LaCoGe (P4/nmm) by GGA-PBE → mean atomic volume 20.9 Å3/atom; vs expt.: volume 20.60 Å³/atom (diffraction)
CaMgSn3S8 (R3m) by r2SCAN meta-GGA → mean atomic volume 24.2 Å3/atom
CaZn(CO3)2 (P-4) by HSE06 hybrid DFT → mean atomic volume 14.4 Å3/atom
platinum(II) bromide (C2/m) by rev-vdW-DF2 → mean atomic volume 27.5 Å3/atom
RaBa2Br6 (Immm) by r²SCAN+rVV10 → mean atomic volume 38.4 Å3/atom
KNiP3O9 (R3) by r²SCAN+U → mean atomic volume 14.7 Å3/atom; vs expt.: volume 14.58 Å³/atom (diffraction)
CuNb2BS2 (P3m1) by GGA-PBE → mean atomic volume 15.2 Å3/atom
Al4P2Se3 (Cc) by HSE06 hybrid DFT → mean atomic volume 23.2 Å3/atom
EuSO4 (Pnma) by r2SCAN meta-GGA → mean atomic volume 12.8 Å3/atom
Y3Zr7Si8 (P-62m) by r2SCAN meta-GGA → mean atomic volume 19.8 Å3/atom
K5CuSb2 (P63/mmc) by r2SCAN meta-GGA → mean atomic volume 38.8 Å3/atom
Th2TaReN6 (P21/c) by r2SCAN meta-GGA → mean atomic volume 12.6 Å3/atom
Cs2AuInBr6 (Fm-3m) by r²SCAN+rVV10 → mean atomic volume 32.8 Å3/atom
CrRuCl6 (P-62m) by r²SCAN+U → mean atomic volume 25.2 Å3/atom
MgMn2Pd4Sb (P4/mmm) by r2SCAN meta-GGA → mean atomic volume 16.0 Å3/atom
LuO2H (P63/mmc) by GGA-PBE → mean atomic volume 11.7 Å3/atom
LiNi2Si2 (I4/mmm) by r2SCAN meta-GGA → mean atomic volume 13.4 Å3/atom
K2ThO3 (C2/m) by r2SCAN meta-GGA → mean atomic volume 18.6 Å3/atom
lithium thiophosphate (P-43m) by r2SCAN meta-GGA → mean atomic volume 26.8 Å3/atom
antimony(III) oxide (I-43m) by GGA-PBE → mean atomic volume 31.8 Å3/atom; vs expt.: Sb2O3 (Fd-3m): volume 17.17 Å³/atom (diffraction)
Na3Fe4O8 (R-3m) by r²SCAN+U → mean atomic volume 11.2 Å3/atom
K2Pt (Fm-3m) by r2SCAN meta-GGA → mean atomic volume 35.8 Å3/atom
Ta6V2O11 (P-3m1) by GGA-PBE → mean atomic volume 12.5 Å3/atom
RbH2PO4 (P21/c) by r2SCAN meta-GGA → mean atomic volume 9.6 Å3/atom; vs expt.: RbH2PO4 (Fdd2): volume 13.04 Å³/atom (diffraction)
mercury(II) bromide iodide (Cmc21) by r²SCAN+rVV10 → mean atomic volume 35.6 Å3/atom
Cr4ZnSb4Te (P3m1) by r2SCAN meta-GGA → mean atomic volume 22.5 Å3/atom
YHSe (P-6m2) by r²SCAN+rVV10 → mean atomic volume 16.5 Å3/atom
SrTc2O8 (P-3m1) by GGA-PBE → mean atomic volume 22.7 Å3/atom
CsNi(SeH)Se (P21/m) by r²SCAN+rVV10 → mean atomic volume 26.2 Å3/atom
Mg5Zr (P-62m) by r2SCAN meta-GGA → mean atomic volume 22.4 Å3/atom
RhTeCl (R3m) by r²SCAN+rVV10 → mean atomic volume 23.5 Å3/atom
ZnBe3Se4 (I-42m) by HSE06 hybrid DFT → mean atomic volume 18.4 Å3/atom